Simulation summary

compound & space group & case & experiment & functional & remark & result \\
\hline
NiNb2O6 & Pbcn & - & band gap = 2.2 eV (columbite-type orthorhombic) & HSEsol & - & calculated band gap 4.0 eV \\
nine-layer rhombohedral barium ruthenium trioxide & - & - & a = 5.747, c = 21.602 Å (9R) & revPBE+D3 & - & lattice constant a 5.749 Å; lattice constant c 21.721 Å \\
Eu3Sb4S9 & Pnma, no. 62 & - & - & r2SCAN+D3 & - & calculated band gap 0.0 eV \\
Cs2MgGe3Se8 & P2_12_12_1, no. 19 & after r2SCAN+rVV10 structural relaxation & band gap = 2.04 eV (orthorhombic) & G0W0 and the Bethe-Salpeter equation, for the lowest exciton, which may be dark or indirect & - & calculated optical gap 2.71 eV \\
iron(II) sulphate & Pnma, no. 62 & - & FeSO4 (orthorhombic, Cmcm): ordered moment = 4.1 μB (for Fe, 4.2 K) & DFT-PBEsol & - & spin moment of Fe 3.27 μB \\
antimony selenide iodide & Pnma, no. 62 & after r2SCAN+rVV10 structural relaxation & band gap = 1.71 eV & PBEsol with ACBN0's U's & - & calculated band gap 1.5 eV \\
Na2Ti2As2O & I4/mmm, no. 139 & - & a = 4.081, c = 15.331 Å (anti-K2NiF4 type, 310 K, powder neutron diffraction) & RPBE & - & lattice constant a 4.115 Å; lattice constant c 15.618 Å \\
antifluorite dirubidium sulfide & - & - & - & DFT-PBEsol & - & calculated least direct gap 2.43 eV \\
chalcopyrite silver gallium ditelluride & - & - & - & r2SCAN0 & without LO-TO splitting & top optical phonon 210 cm-1 \\
rubidium hexaiodotellurate(IV) & Fm-3m, no. 225 & - & - & revTPSS & - & lattice constant a 11.786 Å \\
orthorhombic europic fluoride & - & - & - & PBE+D3 & - & spin moment of Eu 5.93 μB \\
Pb4(BO3)2(SO4) & P2_1/c, no. 14 & structure relaxed at the r²SCAN level & band gap = 4.03 eV (monoclinic) & DD-r2SCANH with spin-orbit coupling & - & calculated least direct gap 5.14 eV \\
LiYbW2O8 & P2/c, no. 13 & - & - & DFT (LDA) & - & energy of formation -2.7 eV/atom \\
KAg2PS4 & I-42m & - & - & PBE0 & - & energy of formation -0.6 eV/atom \\
lithium azide & C2/m, no. 12 & - & - & rVV10 & - & isotropic shear modulus 14.3 GPa; isotropic Young's modulus 38.5 GPa; isotropic Poisson's ratio 0.346; elastic constant C11 74.5 GPa; elastic constant C12 23.5 GPa; elastic constant C13 18.9 GPa \\
rock-salt caesium fluoride & - & - & formation enthalpy = -553.5 kJ/mol (cubic, 298 K) & vdW-DF-cx & - & energy of formation -2.8 eV/atom \\
Cr5Ge3 & I4/mcm, no. 140 & - & a = 9.41, c = 4.783 Å (D8_m (W5Si3 type)) & AM05 & - & lattice constant a 9.188 Å; lattice constant c 4.637 Å \\
Cu3Mg(OH)6Cl2 & P-3m1 & - & - & MS2 & - & net moment 0.2 μB/atom \\
Zn2P2S6 & C2/m & - & - & revPBE & it relaxed far from the starting structure & volume 29 Å³/atom \\
perovskite potassium trifluorocuprate(II) & I4/mcm, no. 140 & - & - & optB88-vdW & in its own antiferromagnetic order & net moment 0.0 μB/atom \\
Y2Mo4O15 & P2_1/c, no. 14 & - & volume = 15.79 Å³/atom (293 K, diffraction) & rVV10 & - & volume 16 Å³/atom \\
double perovskite barium magnesium tungstate & Fm-3m, no. 225 & - & - & DFT-HSE06 & the highest polar mode's & TO phonon at Γ 595 cm⁻¹ \\
hydroxyl topaz (Al2SiO4(OH)2) & Pnma, no. 62 & - & - & MS2 & - & energy of formation -2.5 eV/atom \\
vanadium hemicarbide & Pbcn, no. 60 & - & volume = 10.99 Å³/atom (diffraction) & r2SCAN+D3 & - & volume 11 Å³/atom \\
Er3Al5O12 garnet & - & - & volume = 10.78 Å³/atom (293 K, diffraction) & LAK & - & volume 11 Å³/atom \\
TbB4 & P4/mbm & - & bulk modulus = 176.1 GPa (powder, 295 K, diamond-cell XRD to 10 GPa) & LAK & - & bulk modulus 187 GPa \\
lead hexaferrite & P6_3/mmc, no. 194 & - & band gap = 2.3 eV (n-type electrode) & r2SCANh & - & calculated band gap 2.3 eV \\
Ba5(BO3)3F & Pnma, no. 62 & - & - & vdW-DF-cx & - & energy of formation -3.0 eV/atom \\
CdCl2-type nickelous chloride & R-3m, no. 166 & - & formation enthalpy = -305.3 kJ/mol (298 K) & BEEF-vdW & - & energy of formation -0.8 eV/atom \\
BaSO4 & Pnma & - & a = 8.879, b = 5.454, c = 7.154 Å (diffraction, on the paper's own axes) & MS2 & - & lattice constant a 8.908 Å; lattice constant b 5.449 Å; lattice constant c 7.178 Å \\
L12 FePd3 & - & - & saturation moment per atom = 1.09 μB (Cu3Au type, 0 K, ordered state) & BEEF-vdW & - & net moment 1.1 μB/atom \\
carlinite (dithallium sulfide) & - & - & Tl2S (anti-CdI2 type): formation enthalpy = -97 kJ/mol & HSE06+D3 & - & energy of formation -0.3 eV/atom \\